First-principles data

1. monoclinic C3H6CrN2O6 in P21/m: r2SCAN+rVV10 atomic volume 9.9 Å³/atom
2. orthorhombic CoRu6Cu5 in Immm: PET-OMat-S (machine-learned potential) atomic volume 12.9 Å³/atom
3. orthorhombic ordered W0.6Mo0.4 in Fmmm, +0.75% uniaxial strain parallel to [001]: GGA-PBEsol atomic volume 15.6 Å³/atom
4. tetragonal TiRh4Al5 in P4/mmm, (001) plane strained biaxially by -0.75%: PET-OMat-S (machine-learned potential) atomic volume 14.0 Å³/atom
5. orthorhombic Hf4CoGa3 in Pmm2: PET-OMat-S (machine-learned potential) atomic volume 18.1 Å³/atom
6. tetragonal Hf5Cd4Al in P4/mmm: GGA-PBEsol atomic volume 19.7 Å³/atom
7. trigonal ordered Mg0.5Zn0.5Te in P3m1: GGA-PBEsol atomic volume 30.6 Å³/atom
8. cubic PtAg3 in Pm-3m: GGA-PBEsol atomic volume 16.1 Å³/atom
9. rhombohedral La4Zn2Al in R-3m: r2SCAN+SOC atomic volume 28.9 Å³/atom
10. tetragonal CaAgGa3 in I-4m2: r²SCAN atomic volume 19.9 Å³/atom
11. monoclinic MgTaO2 in C2/m: GGA-PBEsol (remark: doubtful: it relaxed to a cell whose proportions differ from the given one's by over 8%) atomic volume 9.9 Å³/atom
12. monoclinic ordered Sn0.25Ge0.75S0.5Te0.25Se0.25 in Cm, under an applied pressure of 0.5 GPa: GGA-PBEsol atomic volume 22.5 Å³/atom
13. cubic SrNiO3: AM05+U (remark: doubtful) atomic volume 11.0 Å³/atom
14. monoclinic GeSiO3 in P2/c: r²SCAN atomic volume 14.2 Å³/atom
15. L10 NiFe in P4/mmm, +3% uniaxial strain along [100]: EAM (force field) (remark: not the ground state) atomic volume 10.4 Å³/atom [measured: unstrained NiFe (P4/mmm): volume 11.49 Å³/atom (diffraction)]
16. orthorhombic Ba3ZrTi2O9 in Amm2, (001) plane strained biaxially by +0.5%: PET-OMat-S+D3(BJ) (machine-learned potential) atomic volume 13.7 Å³/atom
17. monoclinic Cs2MgI4 in P21/m: r²SCAN atomic volume 50.0 Å³/atom
18. pyrite-type SnO2: GGA-PBEsol atomic volume 11.2 Å³/atom [measured: SnO2 (P42/mnm): volume 11.92 Å³/atom (diffraction)]
19. orthorhombic Nb4Ir3Rh in Pmmm: r²SCAN atomic volume 15.8 Å³/atom
20. hexagonal Ni5Si in P-62m, +2.25% uniaxial strain parallel to [11-20]: r²SCAN atomic volume 10.5 Å³/atom
21. tetragonal Ag2ZnSiTe4 in I-4: r²SCAN atomic volume 29.7 Å³/atom
22. tetragonal Fe4CoNi15 in P4/mmm: EAM (force field) atomic volume 11.1 Å³/atom
23. Zr3Ti3N in P1, at 6 GPa: GGA-PBEsol atomic volume 16.7 Å³/atom
24. CeRu2Si2 in I4/mmm: GGA-PBEsol atomic volume 16.6 Å³/atom [measured: volume 17.15 Å³/atom (diffraction)]
25. tetragonal ZrTaV4 in I-4m2: PET-OMAD-S (machine-learned potential) atomic volume 15.2 Å³/atom
26. orthorhombic TaNbPt in Fmmm: r²SCAN atomic volume 17.6 Å³/atom
27. cubic NbAs2 in Pa-3: GGA-PBEsol atomic volume 20.8 Å³/atom [measured: NbAs2 (C2/m): volume 18.01 Å³/atom (295 K, diffraction)]
28. triclinic HgGaCl4 in P-1, +1.2% uniaxial strain parallel to [100]: LDA atomic volume 23.8 Å³/atom
29. trigonal ScCsSe2O8 in P-3m1: r²SCAN atomic volume 18.9 Å³/atom
30. chalcopyrite AgAlTe2, (100) plane strained biaxially by -1.5%: PET-MAD-S 1.6+D3(BJ) (machine-learned potential) atomic volume 29.8 Å³/atom [measured: unstrained AgAlTe2 (I-42d): volume 29.31 Å³/atom (diffraction)]
31. PuTl3 in Pm-3m: LDA atomic volume 24.7 Å³/atom
32. tetragonal KMnAs in P4/nmm, under an applied pressure of 4.5 GPa: BLYP (remark: doubtful) atomic volume 21.2 Å³/atom